When Hg3MoO6 (P-1) is calculated with r2SCAN+rVV10, the volume is 14.9 Å³/atom.

When Rb2MnBr6 (Fm-3m) is calculated with r2SCAN+U, the volume is 31.9 Å³/atom.

When NaMnTiF6 (P312) is calculated with DFT-PBEsol, the volume is 13.7 Å³/atom.

When Cs2Sr(O2)2 (I-42d) is calculated with DFT-r2SCAN, the volume is 20.5 Å³/atom.

When Pr2Zn3 (Immm) is calculated with DFT-PBE, the volume is 23.5 Å³/atom.

We ran r2SCAN+rVV10 on Cd2SnS4 (Imma) and found that its volume is 23.0 Å³/atom.

We ran DFT-r2SCAN on LuAuSi (F-43m) and found that its volume is 21.1 Å³/atom. In experiments on LuAuSi (P-6m2), the volume is 18.79 Å³/atom (diffraction).

We ran r2SCAN+rVV10 on NiIBr (P63mc) and found that its volume is 26.2 Å³/atom.

We ran r2SCAN+D4 on HgC4F6 (P-1) and found that its volume is 14.0 Å³/atom. Experimentally, it has a volume of 13.73 Å³/atom (110 K, diffraction).

We ran DFT-r2SCAN on BaCu2O2 (Pna21) and found that its volume is 19.2 Å³/atom. In experiments on BaCu2O2 (I41/amd), the volume is 16.48 Å³/atom (diffraction).

When Fe4PdP (P-3m1) is calculated with DFT-r2SCAN, the volume is 12.2 Å³/atom.

When LaZn (Cmcm) is calculated with DFT-r2SCAN, the volume is 26.9 Å³/atom. When LaZn (Pm-3m) is measured, the volume is 26.37 Å³/atom (diffraction).

We ran DFT-r2SCAN on MoPt (Pmma) and found that its volume is 15.1 Å³/atom.

When LaAsSe (P21/m) is calculated with r2SCAN+rVV10, the volume is 25.7 Å³/atom.

When Sr2InTaO6 (P21/c) is calculated with DFT-PBE, the volume is 13.8 Å³/atom. In the lab, Sr2InTaO6 (P21/c) shows a volume of 13.35 Å³/atom (diffraction).

When LiCrSe2 (P-3m1) is calculated with DFT-PBE, the volume is 18.5 Å³/atom.

We ran PBE+U on LiFe3O6 (R3) and found that its volume is 10.1 Å³/atom.

When Y2Th5O13 (P1) is calculated with DFT-r2SCAN, the volume is 15.1 Å³/atom.

We ran DFT-r2SCAN on SrLaFe2O6 (R-3) and found that its volume is 11.7 Å³/atom.

We ran DFT-r2SCAN on Pr10Si6O22(CN)N3 (P3) and found that its volume is 13.7 Å³/atom.

We ran DFT-r2SCAN on CsCuTe2 (Pmmm) and found that its volume is 39.4 Å³/atom.

We ran r2SCAN+rVV10 on K2CaZrSe4 (C2/m) and found that its volume is 27.4 Å³/atom.

We ran DFT-r2SCAN on HAsO3 (Cm) and found that its volume is 9.7 Å³/atom.

When FeCoNi2 (P4/mmm) is calculated with DFT-r2SCAN, the volume is 10.9 Å³/atom.